{"formula": "AlIn2BN4", "sg": "Amm2, No. 38", "xc": "DFT-HSE06", "minimum optical phonon frequency ω_min at the Γ point (imaginary modes negative) [1/cm]": -395.5}
{"formula": "MgSr2Se3", "sg": "P-3m1, No. 164", "xc": "DFT-r2SCAN", "calculated lowest direct band-gap energy E_dir [eV]": 3.035}
{"formula": "SrSF6", "sg": "C2, No. 5", "xc": "DFT-PBEsol", "static k value": 9.1}
{"formula": "SiSTe", "sg": "R-3m, No. 166", "case": "+0.75% biaxial strain parallel to (0001)", "xc": "HSE06+D3(BJ)", "calculated band gap Eg [eV]": 0.00}
{"formula": "Bi2BaB2O7", "sg": "R32, No. 155", "xc": "DFT-r2SCAN", "mean electronic dielectric constant ε∞": 4.036, "long-wavelength refractive index n∞ averaged over polarisation directions": 2.009, "linear birefringence (e-ray index minus o-ray index)": -0.258}
{"formula": "Ag2PdCa3", "sg": "P4/mmm, No. 123", "xc": "PET-MAD-S 1.6 (machine-learned potential)", "remark": "without LO-TO splitting", "ω_max(Γ) [1/cm]": 209}
{"formula": "LiNbO2", "sg": "P63/mmc", "case": "-1% uniaxial strain along [11-20]", "xc": "r2SCAN+D3(BJ)-ATM", "minimum optical phonon frequency ω_min at the Γ point (imaginary modes negative) [1/cm]": 73.85, "mean electronic dielectric constant ε∞": 8.223, "long-wavelength refractive index n∞ averaged over polarisation directions": 2.868}
{"formula": "MgSrO2", "sg": "I41/amd, No. 141", "xc": "HSE06+BSE", "refractive index at 589 nm including excitonic effects": 1.960}
{"formula": "Rh5Ta3", "sg": "Amm2, No. 38", "xc": "r2SCAN+SOC", "remark": "doubtful: the average over energy may be far from the value at the Fermi level itself, and can even change the other way", "density of states N(E) averaged over approximately EF ± 0.2 eV [states/eV per atom]": 0.774}
{"formula": "zinc-blende BeSe", "expt.": "BeSe (F-43m): highest zone-centre phonon = 501 cm⁻¹ (film, Raman scattering)", "xc": "SOGGA11", "remark": "without LO-TO splitting", "ω_max(Γ) [1/cm]": 512}
{"formula": "Ca4SeSF4", "sg": "C2/m", "xc": "r2SCAN+D3(BJ)-ATM", "remark": "doubtful: it includes the strain energy of another functional's geometry", "ΔEf [eV atom⁻¹]": -3.50}
{"formula": "Sr3S2Te", "sg": "P-3m1, No. 164", "xc": "DFT-PBEsol", "ΔEf [eV atom⁻¹]": -2.02}
{"formula": "PdSb2", "sg": "Pnnm, No. 58", "xc": "revTPSS", "ΔEf [eV atom⁻¹]": -0.34}
{"formula": "Zr4CN3", "sg": "R-3m", "case": "at 6 GPa", "xc": "DFT-PBEsol", "minimum optical phonon frequency ω_min at the Γ point (imaginary modes negative) [1/cm]": 132.5}
{"formula": "SnZr2AsTe2", "sg": "P-4m2, No. 115", "xc": "rVV10", "B0 [GPa]": 80}
{"formula": "Zr2YMgC", "sg": "P4/mmm, No. 123", "xc": "DFT-r2SCAN", "density of states N(E) averaged over approximately EF ± 0.2 eV [states/eV per atom]": 0.575, "unscreened plasma energy averaged over polarisation directions [eV]": 3.261, "intraband plasma energy for polarisation parallel to the basal plane [eV]": 3.297, "free-carrier plasma energy in the c direction [eV]": 3.187, "direction-averaged ρλ [10⁻¹⁶ Ω m²]": 19.04, "ab-plane ρ × λ [10⁻¹⁶ Ω m²]": 18.65}
{"formula": "RuRh3Sn8", "sg": "P422", "xc": "SevenNet-0 (machine-learned potential)", "vt (polycrystal) [km/s]": 1.493, "ΘD (elastic) [K]": 184.5}
{"formula": "Al2Sr3S6", "sg": "I4/mmm, No. 139", "xc": "LAK", "remark": "doubtful: it includes the strain energy of another functional's geometry", "ΔEf [eV atom⁻¹]": -1.82}
{"formula": "SnGe", "sg": "P63mc", "xc": "BLYP", "density of states N(E) averaged over approximately EF ± 0.2 eV [states/eV per atom]": 0.035}
{"formula": "Cu2TlCsBrCl3", "sg": "P1, No. 1", "xc": "DFT-r2SCAN", "mh* (harmonic average over directions) [m0]": 2.382, "Γ-point frequency of the computational cell's topmost phonon branch [1/cm]": 382.1, "ΔE_mix vs. I222 CsTlCu2Cl4 and I222 CsTlCu2Br4 [meV per atom]": -0.017}
{"formula": "Ga3Au2Y", "sg": "P6/mmm, No. 191", "case": "in the YRh2Ga3 lattice", "xc": "DFT-HSE06", "density of states N(E) averaged over approximately EF ± 0.2 eV [states/eV per atom]": 0.231}
{"formula": "Pt2PdAu3", "sg": "P-3m1", "xc": "DFT-PBEsol", "density of states N(E) averaged over approximately EF ± 0.4 eV [states/eV per atom]": 0.706, "VRH shear modulus G [GPa]": 48.36, "aggregate Young's modulus Y (VRH) [GPa]": 135.0, "elastic constant C11 [GPa]": 319.2, "elastic constant C12 [GPa]": 177.7, "elastic constant C13 [GPa]": 164.7}
{"formula": "Co2NbMg", "sg": "P4/mmm, No. 123", "case": "in the MgNbPt2 lattice", "xc": "DFT-r2SCAN", "remark": "without LO-TO splitting", "ω_max(Γ) [1/cm]": 196}
{"formula": "Ta2VRh", "sg": "P4/mmm", "xc": "DFT-PBEsol", "ΘD (elastic) [K]": 296.8}